compound, space group, system, method, result, experiment
cubic Be3 Cs2 F12 Mg2, "P213, cubic", -, G0W0 with the Bethe-Salpeter equation (from r²SCAN), theoretical optical band gap (G0W0-BSE) 11.47 eV; lowest direct exciton energy (G0W0+BSE) 11.48 eV; theoretical exciton binding energy included in the optical gap 1.26 eV, -
monoclinic F1 Nb1, "C2/m, monoclinic", -, r²SCAN+rVV10, V/N 16.7 Å³/atom, -
monoclinic Fe1 Ga2 Ge1, "P21/c, monoclinic", -, r²SCAN, net magnetic moment μ 0.00 Bohr magnetons per atom, -
In2CrO3, P-1, -, r²SCAN+U, V/N 14.7 Å³/atom, -
tetragonal C1 Co1 Y1, "P42/mmc, tetragonal", -, r²SCAN, V/N 15.3 Å³/atom, -
Nb2SiO7, P21, -, r²SCAN+rVV10, V/N 12.4 Å³/atom, -
orthorhombic Co1 Ga1 Mn2, "Imm2, orthorhombic", -, r²SCAN, max. atomic moment 3.54 μ_B; spontaneous magnetization 0.00 T; abs(P(EF)) 0.00 %, "Co1 Ga1 Mn2 (F-43m): saturation moment per atom = 0.525 μB (5 K, magnetometry)"
monoclinic Bi2 Sb1 Se5, "C2/m, monoclinic", -, r²SCAN+rVV10, V/N 28.8 Å³/atom, -
trigonal Bi1 Ni3 O6, "P-31c, trigonal", -, r²SCAN+U+rVV10, mass density 7.49 g cm⁻³; energy relative to the most stable decomposition products 28 meV atom⁻¹, -
orthorhombic Au1 B1 Ni1, "Pmmn, orthorhombic", -, r²SCAN, net magnetic moment μ 0.00 Bohr magnetons per atom, -
MoN9, I4/m, (110) surface, r²SCAN, vacuum work function 4.18 eV, -
ZnSc2CrO6, P21/c, -, r²SCAN+U, mass density 4.58 g cm⁻³; energy relative to the most stable decomposition products 79 meV atom⁻¹, -
strontianite (SrCO3), Pnma, (101) surface, r²SCAN, surface formation energy 0.53 J m⁻², -
orthorhombic Nb2 Si1 Sn2 Zr3, "Fmm2, orthorhombic", -, r²SCAN, mass density 7.56 g cm⁻³; energy relative to the most stable decomposition products 50 meV atom⁻¹; atomization energy per atom 5.74 eV atom⁻¹; total density of states (TDOS) at EF 0.63 per eV per atom, -
tetragonal Al2 Fe4 Mo1 Ta1, "P4/mmm, tetragonal", -, r²SCAN, bulk modulus K 153 GPa, -
tetragonal O4 V3, "I4/mmm, tetragonal", (111) face, r²SCAN, vacuum work function 4.42 eV, -
monoclinic Fe1 O1, "C2/c, monoclinic", -, r²SCAN+U, mass density 5.79 g cm⁻³, "Fe1 O1 (wüstite, Fm-3m): density = 5.9 g/cm³"
orthorhombic Sn1 Tc3, "Pmmn, orthorhombic", ISPIN = 1, r²SCAN, mass density 10.94 g cm⁻³; atomization energy per atom 5.37 eV atom⁻¹; total density of states (TDOS) at EF 0.761 per eV per atom, -
monoclinic Hg1 I2 Se1 Zn1, "Cm, monoclinic", -, r²SCAN, net magnetic moment μ 0.00 Bohr magnetons per atom, -
ThGaSi, P-6m2, -, r²SCAN, net magnetic moment μ 0.00 Bohr magnetons per atom, -
trigonal Bi2 Mg8 Te5, "P3m1, trigonal", (11-20) face, r²SCAN+rVV10, surface formation energy 0.45 J m⁻², -
orthorhombic Ru1 Sb6 Y3, "Pbcm, orthorhombic", -, r²SCAN+rVV10, net magnetic moment μ 0.00 Bohr magnetons per atom, -
monoclinic Al2 Bi1 Se5, "P21/c, monoclinic", -, r²SCAN+rVV10, V/N 28.2 Å³/atom, -
tetragonal Co2 Pd13 Ti5, "P4/m, tetragonal", -, r²SCAN, shear modulus μ 93 GPa; E 240 GPa, -